Computed values

With PBE+D3(BJ), we obtain for a film, in (110) orientation, of SrHg (thickness: approx. 8 Å) a DOS within ~0.2 eV of E_F of 0.922 states/eV per atom. With PBEsol, we obtain for the Sc2In (10-10) surface [P6_3/mmc, #194] (4.3 Å slab) a DOS within ~0.2 eV of E_F of 1.488 states/eV per atom. Calculations on the (001) surface of MgCuAl2 [Cmcm] (14.2 Å film) with PBE yield a DOS within ~0.2 eV of E_F of 0.382 states/eV per atom. Calculations on the Lu2Pt2BiSb (11-20) surface [R3m, #160] (6.9 Å slab) with PBEsol (remark: doubtful) yield a DOS within ~0.2 eV of E_F of 0.272 states/eV per atom. With PBE+D2, we obtain for the YTe (11-20) surface [P6_3/mmc, #194] (10.6 Å slab) a DOS within ~0.2 eV of E_F of 0.789 states/eV per atom. Measurements on Fe (Im-3m) find an ordered moment of 2.18 μB (for Fe, net of 3d and 4s parts, neutron diffraction). Calculations on bcc Fe with PBE yield a DOS within ~0.2 eV of E_F of 0.961 states/eV per atom, a mean magnitude of the group velocity on the Fermi surface of 3.951 10⁵ m/s, a spin polarisation in the vicinity of the Fermi level of 47.38 % and a highest spin moment of any atom of 2.236 Bohr magnetons. Calculations on the B2 NiAl (110) surface [Pm-3m, #221] (16.2 Å slab) with AM05 yield a DOS within ~0.2 eV of E_F of 0.484 states/eV per atom. Calculations on the NbMo5 (010) surface [Cmmm, #65] (6.7 Å slab) with PBE yield a DOS within ~0.2 eV of E_F of 0.948 states/eV per atom. Calculations on the (010) surface of Ca2GaSn [Amm2] (6.8 Å film) with PBEsol yield a DOS within ~0.2 eV of E_F of 0.711 states/eV per atom. Calculations on a (110) film of PdNi3 (about 8 Å thick ({111} on the underlying cubic axes), with Au for the outermost Pd) with r2SCAN yield a DOS within ~0.2 eV of E_F of 1.039 states/eV per atom, a spin polarisation in the vicinity of the Fermi level of -71.87 % and a highest spin moment of any atom of 0.910 Bohr magnetons. Calculations on a film, in (110) orientation, of WMo2 (thickness: approx. 9 Å) with r2SCAN+SOC yield a DOS within ~0.2 eV of E_F of 0.780 states/eV per atom. With vdW-DF-cx, we obtain for TaNbAsP [Imm2, #44] a DOS within ~0.2 eV of E_F of 0.180 states/eV per atom. Calculations on the (110) surface of Heusler Ni2MnSn [Fm-3m] (8.4 Å film) with PBEsol yield a DOS within ~0.2 eV of E_F of 0.635 states/eV per atom, a spin polarisation in the vicinity of the Fermi level of -29.29 % and a highest spin moment of any atom of 3.794 Bohr magnetons. With AM05, we obtain for the bcc Au (110) surface (9.3 Å slab) a DOS within ~0.2 eV of E_F of 0.327 states/eV per atom. Experiment gives NaNiO2 (C2/m) an ordered moment of 1 μB (monoclinic Jahn-Teller distorted layered structure, powder, for Ni, neutron diffraction). Calculations on O'3-NaNiO2 with PBEsol yield a DOS within ~0.2 eV of E_F of 0.237 states/eV per atom, a mean magnitude of the group velocity on the Fermi surface of 1.376 10⁵ m/s and a highest spin moment of any atom of 0.700 Bohr magnetons. With r2SCAN, we obtain for the (11-20) surface of LiVO2 [R-3m] (6.9 Å film) a DOS within ~0.2 eV of E_F of 0.525 states/eV per atom.